Calculated properties

[DD-PBE0] Ag2PbSnCl6 (space group R3), Zn substituting for Ag (site 2 of 2), 25% Zn (remark: doubtful): net spin moment of the cell = 0.500 μB, largest spin moment on one atom = 0.075 μB
[LDA] V4Ga2BC (space group Pm, monoclinic) (remark: doubtful: it includes the strain energy of another functional's geometry): energy of mixing from V2GaC and V2GaB in the R3m structure = -9.585 meV/atom
[r2SCAN+rVV10] Ta3Ni4 (space group I4/mmm, tetragonal), (100) facet, 7.8 Å thick film: work function = 4.1 eV
[PET-MAD-S 1.6 (machine-learned potential)] Fr3K2AgP2 (space group R-3m, rhombohedral): shear modulus (Hill average) = 6.68 GPa, Young's modulus (Hill average) = 18.17 GPa, elastic constant C11 = 34.13 GPa, elastic constant C12 = 19.62 GPa, elastic constant C13 = 12.91 GPa, elastic constant C33 = 35.80 GPa
[vdW-DF-cx] TiVRuSn (space group F-43m, cubic), (110) facet, 11.1 Å thick film: net moment = 0.7 μB/atom
[r2SCAN+SOC] Ag3Cu (space group P4/nmm), (100) surface, 8.5 Å film: work function = 4.2 eV
[HSE] Ti3TaNb2GeSi2 (space group Amm2, orthorhombic): volume = 16 Å³/atom
[HSE] HgZn2SeTe2 (space group Pm, monoclinic): lattice constant a = 7.529 Å, lattice constant b = 4.348 Å, lattice constant c = 10.63 Å, β of the conventional cell = 90.19 °
[HSEsol] tetragonal ZnV2O4 (remark: not the ground state): largest spin moment on one atom = 1.643 μB; vs experimental value: ordered moment = 0.65 μB (for V, 1.8 K, neutron powder diffraction)
[GGA-PBEsol] M'-type GdTaO4, Re substitutional on Ta (Re(Ta)), 1 of 4 replaced: lattice constant a = 5.132 Å, lattice constant b = 5.475 Å, lattice constant c = 5.321 Å, mean distance from the doped site to its 6 nearest neighbours = 1.989 Å, change in volume per atom = -0.473 %
[r²SCAN] Hf2Mo2C3 (space group C2/m, monoclinic), (001) facet, 5.2 Å thick film: surface energy = 2.4 J/m2
[LDA] α-Sn (space group Fd-3m): density of states within about 0.4 eV of the Fermi level = 0.096 states/eV per atom
[r2SCAN+D3(BJ)] BiSb2Te4 (space group R-3m, rhombohedral), 2D sheet, 2L: work function = 4.3 eV
[mBEEF] WMo2S6 (space group Cm, monoclinic), 2D sheet, 4L (remark: doubtful): ionization energy = 5.8 eV
[HSEsol] GdGa2 (space group P6/mmm, hexagonal): density of states within about 0.2 eV of the Fermi level = 0.326 states/eV per atom, spin polarisation near the Fermi level = -7.67 %, largest spin moment on one atom = 7.181 μB
[GGA-PBEsol] WSO2 (space group Cmmm, orthorhombic) (remark: doubtful: the cell and its end members may not have kept one structure): energy of mixing from WO3 and WS3 in the P6/mmm structure = 247.8 meV/atom
[PBEsol+SOC] PuOF (space group P4/nmm, tetragonal), (100) facet, 7.8 Å thick film (remark: doubtful): density of states within about 0.2 eV of the Fermi level = 1.570 states/eV per atom
[HSE] WSi5C6 (space group P2, monoclinic), P substitutional on C (P(C)) (next to 3 Si and 1 W), 1 of 12 replaced: density of states within about 0.4 eV of the Fermi level = 0.223 states/eV per atom
[GGA-PBEsol] Ca2PoTe (space group P4/mmm, tetragonal): shear modulus (Hill average) = 23.54 GPa, Young's modulus (Hill average) = 58.59 GPa, energy of mixing from CaPo and CaTe in the Fm-3m structure = 5.317 meV/atom, Poisson's ratio (Hill average) = 0.244, longitudinal speed of sound in a polycrystal = 3.612 km/s, transverse speed of sound in a polycrystal = 2.101 km/s
[GGA-PBEsol] VWMo2Si8 (space group Cmm2, orthorhombic) (remark: without LO-TO splitting): top optical phonon = 443 cm-1
[GW (G₀W₀@PBE)] CaBe2N2 (space group I4/mcm, tetragonal): calculated smallest direct gap = 3.794 eV
[GGA-PBEsol] CuCr2O4 (space group Fd-3m), neutral O interstitial, 28-atom cell: density of states within about 0.4 eV of the Fermi level = 0.500 states/eV per atom, spin polarisation near the Fermi level = 97.78 %, net spin moment of the cell = 20 μB, largest spin moment on one atom = 2.330 μB
[HSE] Na3GaI4 (space group I4/mmm, tetragonal), neutral Na vacancy (V(Na)) (site 1 of 2), 32-atom simulation cell: calculated widest gap near the Fermi level = 2.486 eV, calculated gap between filled and empty levels = 0.000 eV
[GGA-PBEsol] CaTiF6 (space group Fm-3m, cubic), (001) facet, 12.3 Å thick film: electron affinity = 4.7 eV
[GGA-PBEsol] MgZrRhCu (space group F-43m, cubic), neutral Cu-on-Mg antisite (Cu(Mg)), 32-atom simulation cell: density of states within about 0.4 eV of the Fermi level = 0.720 states/eV per atom
[LDA] B4P2AsSb (space group Cm, monoclinic), Sn substitutional on As (Sn(As)), 1 of 4 replaced (remark: doubtful: it includes the strain energy of another functional's geometry): substitution energy = 1.7 eV
[r²SCAN] W2Si (space group Fddd, orthorhombic), (010) facet, 4.2 Å thick film: density of states within about 0.2 eV of the Fermi level = 0.576 states/eV per atom
[r²SCAN] Pd4Au7 (space group P-1, triclinic), (100) facet, 9.6 Å thick film: work function = 5.0 eV
[r²SCAN] Zr3InN (space group Cmcm, orthorhombic), O substitutional on N (O(N)), 1 of 6 replaced: density of states within about 0.4 eV of the Fermi level = 0.520 states/eV per atom
[GGA-PBEsol] EuMn2As2 (space group P-3m1), neutral Eu vacancy, 30-atom cell: density of states within about 0.4 eV of the Fermi level = 1.600 states/eV per atom, spin polarisation near the Fermi level = 9.63 %, net spin moment of the cell = 7.316 μB, largest spin moment on one atom = 6.671 μB
[GGA-PBEsol] Sr2MnBiO6 (space group C2/m, monoclinic): volume = 13 Å³/atom
[HSE06+BSE] Ca2Al2O5 (space group Ima2): refractive index at 589 nm with excitons = 1.859